Calculated properties

orthorhombic Rh3PtAl4 (Pmmm), at a pressure of 6 GPa / DFT (LDA) / N(E) within ~0.2 eV of EF 0.257 states/eV per atom
Cu10SnGe (C2/m) / LDA (VWN) / N(E) within ~0.4 eV of EF 0.289 states/eV per atom
CuPt-ordered InAlP2 (R3m) / hybrid DFT (HSE06) / calculated bandgap 2.1 eV [experimental value: In0.5Al0.5P (zincblende random alloy, F-43m): smallest direct gap 2.6 eV (film, low-temperature optical absorption)]
tetragonal GaB2N2P (I-4m2), at a pressure of 3 GPa / PET-OMat-S (machine-learned potential) / atomic volume 10 Å³ per atom
Y2ZrC3 (C2/m) / BEEF-vdW / N(E) within ~0.4 eV of EF 0.648 states/eV per atom
ScZn2GaAl (Imm2) / PET-OMat-S (machine-learned potential) / Hill-averaged shear modulus GH 40.17 GPa / E_VRH 103.2 GPa / VRH Poisson's ratio 0.284 / longitudinal acoustic velocity (polycrystalline average) 5.066 km s⁻¹ / vt (polycrystal) 2.782 km s⁻¹ / Debye temperature (elastic) 356.1 K
monoclinic In2TaNbO8 (P2), under biaxial strain of +1.5% in the (010) plane, other dimensions fixed / DFT (r2SCAN) / frequency of the lowest Γ-point optical mode (negative values denote imaginary frequencies) 108.2 cm⁻¹ / ε∞ (isotropic average) 4.713 / n∞ (orientational average) 2.171
tetragonal NbPd4 (I4/m), biaxially strained by -0.5% in the (001) plane / hybrid DFT (HSE06) / N(E) within ~0.2 eV of EF 0.528 states/eV per atom / ΔE vs. the undeformed cell 0.399 meV atom⁻¹ / ⟨σ∥⟩ (tension positive) -0.862 GPa
tetragonal HfTiMnRh (P4mm) / DFT (LDA) / frequency of the lowest Γ-point optical mode (negative values denote imaginary frequencies) 111.6 cm⁻¹
1T-NbTe2 (P-3m1) / r²SCAN+D3(BJ) / frequency of the lowest Γ-point optical mode (negative values denote imaginary frequencies) 112.2 cm⁻¹
hexagonal delafossite ScCuO2, at a pressure of 2.5 GPa / DFT (r2SCAN) / relative change in volume ΔV/V0 -1.681 %
tetragonal PbGeTe4 (I422) / PET-MAD-S 1.6 (machine-learned potential) (remark: doubtful: the cell and its end members may not have kept one structure) / formation energy referenced to the I4/mcm phases of PbTe2 and GeTe2 31.51 meV atom⁻¹